{"compound": "Li3Fe4Ir8Si", "space_group": "Pm-3m", "method": "r2SCAN", "shear modulus [GPa]": 116, "Young's modulus [GPa]": 298}
{"compound": "scandium zirconium nitride ScZr₃N₄", "space_group": "Pm-3m", "method": "PBEsol", "shear modulus [GPa]": 172, "Young's modulus [GPa]": 423}
{"compound": "Bi3SbS6", "space_group": "P21/m", "method": "r2SCAN+rVV10", "shear modulus [GPa]": 19, "Young's modulus [GPa]": 48}
{"compound": "CuAu6Al2", "space_group": "P-62m", "method": "r2SCAN", "shear modulus [GPa]": 29, "Young's modulus [GPa]": 82}
{"compound": "BrCPa₂", "space_group": "R-3m", "method": "r2SCAN+rVV10", "shear modulus [GPa]": 68, "Young's modulus [GPa]": 168}
{"compound": "lanthanum tantalum nickel silicide LaTaNi₂Si₂", "space_group": "P-3m1", "method": "r2SCAN", "shear modulus [GPa]": 68, "Young's modulus [GPa]": 174}
{"compound": "Ag₄AlI₃Te₂", "space_group": "I-4m2", "method": "r2SCAN+rVV10", "shear modulus [GPa]": 7, "Young's modulus [GPa]": 21}
{"compound": "zinc indium nitride Zn₅In₄N₆", "space_group": "R-3m", "method": "r2SCAN", "shear modulus [GPa]": 33, "Young's modulus [GPa]": 90}
{"compound": "Mg6ScHf5N12", "space_group": "P2/m", "method": "LDA", "shear modulus [GPa]": 136, "Young's modulus [GPa]": 333}
{"compound": "Ba₂CaMg₂O₁₆Si₄Sr₃", "space_group": "P3m1", "method": "r2SCAN+rVV10", "shear modulus [GPa]": 70, "Young's modulus [GPa]": 176}
{"compound": "beryllium tantalum nitride Be₃Ta₂N₄", "space_group": "P6₃/mmc", "method": "r2SCAN", "shear modulus [GPa]": 225, "Young's modulus [GPa]": 535}
{"compound": "HfO₄₈SbSc₇W₁₁", "space_group": "P1", "method": "r2SCAN", "shear modulus [GPa]": 25, "Young's modulus [GPa]": 60}
{"compound": "Pd₁₅CuBeBi₇ intermetallic", "space_group": "P1", "method": "r2SCAN", "shear modulus [GPa]": 20, "Young's modulus [GPa]": 56}
{"compound": "B-type holmium(III) oxide", "method": "r2SCAN", "shear modulus [GPa]": 74, "Young's modulus [GPa]": 193, "measured": "Ho2O3 (Ia-3): Young's modulus = 169.4 GPa (polycrystal, sonic resonance); Ho2O3 (Mn2O3 type, Ia-3): shear modulus = 65.64 GPa (polycrystal, 298 K, resonance)"}
{"compound": "cesium gold antimonide Cs₂Au₃Sb₃", "space_group": "C2", "method": "r2SCAN+rVV10", "shear modulus [GPa]": 10, "Young's modulus [GPa]": 26}
{"compound": "Br₂CaO₂Pb₂", "space_group": "Pnma", "method": "r2SCAN+rVV10", "shear modulus [GPa]": 7, "Young's modulus [GPa]": 18}
{"compound": "strontium palladium oxide Sr₂PdO₃", "space_group": "Pmm2", "method": "r2SCAN+rVV10", "shear modulus [GPa]": 56, "Young's modulus [GPa]": 144}
{"compound": "calcium manganese nitride Ca₂MnN₂", "space_group": "C2/m", "method": "r2SCAN", "shear modulus [GPa]": 50, "Young's modulus [GPa]": 125}
{"compound": "TaPt₇ intermetallic", "space_group": "P-6m2", "method": "r2SCAN", "shear modulus [GPa]": 69, "Young's modulus [GPa]": 192}
{"compound": "Hf2TaN2", "space_group": "P4/nmm", "method": "r2SCAN", "shear modulus [GPa]": 139, "Young's modulus [GPa]": 353}
{"compound": "Ti6Ni17Si7", "space_group": "I4mm", "method": "r2SCAN", "shear modulus [GPa]": 105, "Young's modulus [GPa]": 271}
{"compound": "Hf₂O₃Te", "space_group": "P2₁/c", "method": "r2SCAN+rVV10", "shear modulus [GPa]": 48, "Young's modulus [GPa]": 116}
{"compound": "praseodymium ruthenium silicide PrRu₂Si₂", "space_group": "Fddd", "method": "r2SCAN", "shear modulus [GPa]": 50, "Young's modulus [GPa]": 134}
{"compound": "Nb₂Si₃Te", "space_group": "P4mm", "method": "r2SCAN", "shear modulus [GPa]": 107, "Young's modulus [GPa]": 255}
{"compound": "Ni₂Au₃Zn₂Ga intermetallic", "space_group": "P4/nmm", "method": "r2SCAN", "shear modulus [GPa]": 25, "Young's modulus [GPa]": 72}
{"compound": "magnesium bismuth telluride Mg₅Bi₂Te₂", "space_group": "P-4m2", "method": "r2SCAN+rVV10", "shear modulus [GPa]": 16, "Young's modulus [GPa]": 42}
{"compound": "Mg3Zn5Pt4O16", "space_group": "Cmm2", "method": "r2SCAN", "shear modulus [GPa]": 64, "Young's modulus [GPa]": 169}
{"compound": "Ca2AgSi2", "space_group": "C2/m", "method": "PBEsol", "shear modulus [GPa]": 42, "Young's modulus [GPa]": 103}
{"compound": "CaSb₂O₆ (calcium metaantimonate)", "space_group": "P6₃/mcm", "method": "r2SCAN", "shear modulus [GPa]": 45, "Young's modulus [GPa]": 119}
{"compound": "BO₄Pa", "space_group": "I4₁/a", "method": "r2SCAN", "shear modulus [GPa]": 54, "Young's modulus [GPa]": 150}
{"compound": "Bi₂S₂Se", "space_group": "Pnma", "method": "r2SCAN+rVV10", "shear modulus [GPa]": 17, "Young's modulus [GPa]": 43}
{"compound": "Al₂As₄CdGe", "space_group": "I-42m", "method": "r2SCAN+rVV10", "shear modulus [GPa]": 38, "Young's modulus [GPa]": 96}